Computed values

| Compound | Space group | System | measured | Theory | Remark | Result |
|---|---|---|---|---|---|---|
| MgCu2GeTe4 | #121 | +4.5% (001) biaxial strain | - | MACE-MPA-0 (machine-learned potential) | - | softest optical mode frequency at q = 0 (negative if unstable) 49.62 cm-1 |
| Al2BP2As | #156 | - | - | PBEsol | - | average volume per atom 18 A^3/atom |
| Mg2Ga2Se3Te2 | #164 | - | - | TASK | - | electron effective mass m* 0.30 m_e |
| SrCaIr4Ge4 | Cmmm | +0.5% biaxial strain in the (001) plane | - | PET-OMat-S (machine-learned potential) | - | energy relative to the unstrained structure 0.622 meV per atom; mean biaxial stress (tension positive) 1.039 GPa |
| Hg2Zn3S2Se3 | #160 | - | - | PBEsol | - | average volume per atom 23 A^3/atom |
| Ag2ZnSnS2Se2 | #42 | - | - | r²SCAN | - | calculated band gap E_g 0.3 eV |
| Co2AlSi | Fm-3m | +1.6% biaxial strain in the (110) plane, other dimensions held | - | r²SCAN | without LO-TO splitting | highest optical phonon frequency at Γ 366 cm-1 |
| Hf3Sb | Pm-3n | on the lattice of Ti3Sb | - | r²SCAN | - | near-Fermi-level density of states (DOS, window half-width ≈ 0.2 eV) 0.940 states/eV per atom |
| Cs2TeO4 | I4/mmm | - | - | MACE-MPA-0 (machine-learned potential) | - | bulk modulus B 32 GPa |
| SbO2At | #63 | - | - | r2SCAN+D3(BJ) | doubtful | near-Fermi-level density of states (DOS, window half-width ≈ 0.2 eV) 0.308 states/eV per atom |
| SnZrICl5 | #1 | - | - | PBEsol | - | harmonic average of the effective mass of holes over crystal directions 1.213 m_e; polycrystalline shear modulus in the Voigt-Reuss-Hill approximation 7.24 GPa; Young's modulus (Voigt–Reuss–Hill average) 18.14 GPa; frequency of the highest optical mode at Γ in the computed cell 325.7 cm-1; ΔH_mix relative to SnZrCl6 (R-3) and SnZrI6 (R-3) 4.731 meV per atom; Hill-averaged Poisson ratio 0.252 |
| Mg4SO3 | #38 | - | - | PBEsol | - | formation enthalpy -2.2 eV/atom |
| defect zinc-blende Si3P4 | - | - | - | r²SCAN | - | formation enthalpy -0.1 eV/atom |
| SrCa2LaNi | #123 | -2.25% (100) biaxial strain | - | SevenNet-l3i5 (machine-learned potential) | - | energy relative to the unstrained structure 6.786 meV per atom; mean biaxial stress (tension positive) -1.364 GPa |
| GaAlTeS | #156 | -0.8% (0001) biaxial strain | - | r2SCAN+D3(BJ) | - | energy relative to the unstrained structure 1.283 meV per atom; mean biaxial stress (tension positive) -0.951 GPa |
| CaAgSi3 | #107 | - | - | r²SCAN | - | average volume per atom 19 A^3/atom |
| Ba2GeSe4 | #40 | -1.6% (001) biaxial strain | - | PET-OMAD-S (machine-learned potential) | - | energy relative to the unstrained structure 1.862 meV per atom; mean biaxial stress (tension positive) -0.604 GPa |
| CuAu2AsTe4 | #121 | - | - | PBEsol | - | near-Fermi-level density of states (DOS, window half-width ≈ 0.2 eV) 0.471 states/eV per atom; polycrystalline shear modulus in the Voigt-Reuss-Hill approximation 13.09 GPa; Young's modulus (Voigt–Reuss–Hill average) 36.62 GPa; elastic stiffness coefficient c11 72.60 GPa; elastic stiffness coefficient c12 53.39 GPa; elastic stiffness coefficient c13 55.64 GPa |
| Au3Ag2In | #187 | - | - | PET-OMat-S (machine-learned potential) | - | elastic stiffness coefficient c44 29.17 GPa; Hill-averaged Poisson ratio 0.407; longitudinal sound speed in the polycrystalline material 2.917 km s⁻¹; speed of sound (shear waves, polycrystal) 1.153 km s⁻¹; Debye temperature (elastic) 146.1 K |
| RbAgTl2BrCl3 | #6 | using the RbKTl2BrCl3 cell parameters | - | HSE06 | - | calculated smallest valence-to-conduction band gap at the same k-point 3.709 eV |
| ordered AlI0.5Br0.5 | #12 | - | - | PET-OMat-S+D3(BJ) (machine-learned potential) | - | bulk modulus B 14 GPa |
| Hf2VS2Se3Te | Cm | - | - | r2SCAN+D3(BJ) | - | near-Fermi-level density of states (DOS, window half-width ≈ 0.4 eV) 0.313 states/eV per atom; spin polarization near E_F 52.77 %; maximum atom-resolved spin moment 1.374 μB; ΔH_mix relative to Hf3S2Se3Te (Cm) and V3S2Se3Te (Cm) 41.50 meV per atom |
| SrTi2C2 | #139 | - | - | HISS | - | softest optical mode frequency at q = 0 (negative if unstable) 28.81 cm-1 |
| KZn2BO3Br2 | #155 | - | - | r²SCAN | - | average volume per atom 22 A^3/atom |
| In2CuO4 | P4/ncc | - | - | HSE06 | not the ground state | net magnetization 0.1 Bohr magnetons per atom |
| V8Pd | #139 | at 1.5 gigapascals | - | MEAM (force field) | - | softest optical mode frequency at q = 0 (negative if unstable) 133.9 cm-1 |
| K5AgO2Po | P4/mmm | - | - | r2SCAN+D3(BJ)-ATM | - | softest optical mode frequency at q = 0 (negative if unstable) 59.88 cm-1; average ε_∞ 3.392; orientationally averaged refractive index in the long-wavelength limit 1.842 |
| CsRbTe | #129 | -3% (001) biaxial strain | - | r²SCAN | - | softest optical mode frequency at q = 0 (negative if unstable) 40.64 cm-1; average ε_∞ 3.299; orientationally averaged refractive index in the long-wavelength limit 1.816; extraordinary minus ordinary refractive index 0.016 |
| Rb2GaH5 | #107 | using the Rb2AuH5 cell parameters | - | WC | - | calculated band gap E_g 1.3 eV |
| Ga2AlP2As | #8 | ε = +1.6% along [100], all other strain components zero | - | PET-OMAD-S (machine-learned potential) | - | energy relative to the unstrained structure 2.269 meV per atom; tension-positive uniaxial stress 2.148 GPa |
| Fe2P2O7 | #12 | - | Fe2P2O7 (P21/c): volume 10.37 Å³/atom (296 K, diffraction) | r²SCAN | - | average volume per atom 11 A^3/atom |
| SrZrPt2 | #123 | - | - | r2SCAN+SOC | - | average volume per atom 22 A^3/atom |